Computed values

[r²SCAN+rVV10] Li₂AgB₂ [R3̄m]: ρ_calc = 4.11 g/cc, energy above the convex hull of competing phases = 55 meV atom⁻¹, atomization energy per atom = 3.95 eV/atom, electronic DOS g(EF) = 0.18 per eV per atom
[r²SCAN+rVV10] CdCl₂ [Pnnm]: calculated smallest direct gap = 3.49 eV; vs expt.: CdCl2 (R-3m): band gap = 6.4 eV (single crystal, near-normal-incidence reflectance)
[HSE06 hybrid DFT] CsLiTiSe₃ [Cmc2₁]: calculated smallest direct gap = 1.94 eV
[r2SCAN meta-GGA] ZrTi3H4 [Fmmm]: V/N = 10.7 Å³ per atom
[r2SCAN meta-GGA] ScAlCO [P6₃mc] (remark: without LO-TO splitting): ω_max(Γ) = 827 1/cm
[r2SCAN meta-GGA] LuSc₂RhC₄ [Immm]: ρ_calc = 7.17 g/cc, energy above the convex hull of competing phases = 34 meV atom⁻¹, atomization energy per atom = 6.60 eV/atom, electronic DOS g(EF) = 0.35 per eV per atom
[r²SCAN+rVV10] Cs₃Sn₂H₄F₇ [C2/m]: ¹¹⁹Sn Mössbauer quadrupole splitting ΔEQ = 3.80 mm/s
[phonons alone in r²SCAN, at 300 K] Ca₂Cu₂Ga [Immm]: electron λ_mfp (300 K, r2SCAN) = 8.9 nm
[r2SCAN meta-GGA] Sr₂ZnWN₄ [I4̄]: magnetic moment per atom = 0.00 Bohr magnetons per atom
[r2SCAN meta-GGA] BaTe3 [Cmcm]: transparency bandwidth above the lowest plasmon energy = 0.17 eV, width of the hyperbolic energy window = 1.26 eV, C* value in CIELAB colour space = 3, color coordinate L* = 85, CIELAB red–green component = 3, b* = 2
[r²SCAN+rVV10, averaged at 300 K] KInS2 [R-3m]: ⟨mh*⟩ = 0.88 m_e
[r2SCAN meta-GGA] SrCa₇Pd₂ [Fm3̄m]: magnetic moment per atom = 0.00 Bohr magnetons per atom
[r2SCAN meta-GGA] CaMgZn₄As₄ [P3̄m1]: DOS effective mass of electrons mde = 1.12 m_e, effective electron mass mn* in the direction of lowest mass = 0.23 m_e, maximum directional electron effective mass = 0.62 m_e, energy separation to the next conduction band at the CBM = 1.02 eV, DOS effective mass md* for holes = 0.96 m_e, smallest principal effective mass of holes = 0.50 m_e
[r²SCAN+rVV10] Y₃As₂Te [P3̄m1]: ρ_calc = 5.81 g/cc, energy above the convex hull of competing phases = 1 meV atom⁻¹, atomization energy per atom = 5.42 eV/atom, electronic DOS g(EF) = 0.23 per eV per atom
[PBE+MBD-FI] Ta₂O₃BrCl₃ [Cm], scheme: MBD-FI, parts: layers: volume from PBE with the MBD-FI many-body dispersion correction = 23.53 Å³ per atom, exfoliation energy E_exf calculated with PBE+MBD-FI = 7.9 meV/Å^2
[r2SCAN meta-GGA] Li₂PdAg₂ [I4/mmm]: magnetic moment per atom = 0.00 Bohr magnetons per atom